Simulation summary

TiMoNi2Al4 in Pmm2, Nb substituting for Mo, 1 in 4 by DFT (r2SCAN) → a 2.868 angstrom, unit cell dimension b 4.322 angstrom, unit-cell parameter c 8.997 angstrom, average distance from the dopant site to its 12 nearest neighbors 2.797 angstrom, change in average atomic volume 0.982 %
In3 Pt1 Y4, film, in (110) orientation,, thickness: approx. 10 Å, indexing: ordered cell, substitution: Lu for outermost Y by hybrid DFT (HSE06) → calculated band gap E$_{g}$ 0.00 eV
Ni2 Si2 Zr1 in #139, substitutional Cr on the Zr site (Cr$_{Zr}$), 1 out of 5 by DFT (PBEsol) → density of states within about 0.4 eV of the Fermi energy 0.599 states/eV per atom, spin polarisation of the electronic states near the Fermi level 0.46 %, net spin magnetisation per cell 1.961 μB, largest local magnetic moment (spin contribution) 2.863 μB
CdHg6Te7 in Cm by hybrid DFT (HSE06) → calculated HOMO-LUMO gap 0.101 eV
Nb2 Pt1 Se6 in #12, freestanding sheet, 1 monolayer by rVV10 → formation energy from the elements -0.55 eV atom⁻¹
K2NiF4-type Ca2SiO4 in I4/mmm by DFT (r2SCAN) → a 3.570 angstrom, unit-cell parameter c 11.68 angstrom [experiment: a = 3.564, c = 11.66 Å (powder)]
CmCl$_{3}$(0001) in #176, 4.1 Å thick film by r2SCAN+SOC → net magnetization 1.71 Bohr magnetons per atom
TaTe$_{4}$ (tantalum tetratelluride) in #15 by DFT (r2SCAN) → calculated HOMO-LUMO gap 0.000 eV
Co1 Nb5(010) in #65, 13.3 Å thick film by DFT (PBEsol) → density of states within about 0.2 eV of the Fermi energy 1.098 states/eV per atom
Ag1 Ir2 Mg3, film, in (110) orientation,, thickness: approx. 11 Å, indexing: ordered cell, substitution: Cu for outermost Ag by DFT (r2SCAN) → electron work function 4.35 eV
Ca3 Pt1 Zn8 in #166, neutral Ca vacancy (V$_{Ca}$) (16-fold site), relative to the pure elements, supercell of 48 atoms by hybrid DFT (HSE06) (remark: doubtful: it includes the strain energy of another functional's geometry) → formation enthalpy 1.62 eV
Fe9 Ni1 Pt2 in #123, neutral Ni vacancy (V$_{Ni}$), 48-atom supercell by DFT (r2SCAN) → density of states within about 0.4 eV of the Fermi energy 0.788 states/eV per atom, spin polarisation of the electronic states near the Fermi level -68.07 %, net spin magnetisation per cell 108 μB, largest local magnetic moment (spin contribution) 2.999 μB
C1 N3 Nb2 Ti2(110) in #123, 4.3 Å thick film by r2SCAN+D3(BJ) → density of states within about 0.2 eV of the Fermi energy 0.603 states/eV per atom
Hf10VSnSb4 in C2, Bi substituting for Sb, 1 in 8 by DFT (r2SCAN) → a 12.38 angstrom, unit cell dimension b 11.03 angstrom, unit-cell parameter c 5.611 angstrom, average distance from the dopant site to its 10 nearest neighbors 3.097 angstrom, change in average atomic volume 0.512 %
Ti5CuNi2 in I4/mmm by mBEEF → formation energy from the elements -0.14 eV atom⁻¹
Pt4 S1 Se5 Te2 in #1 by r2SCAN+D3(BJ) → formation energy from the elements -0.43 eV atom⁻¹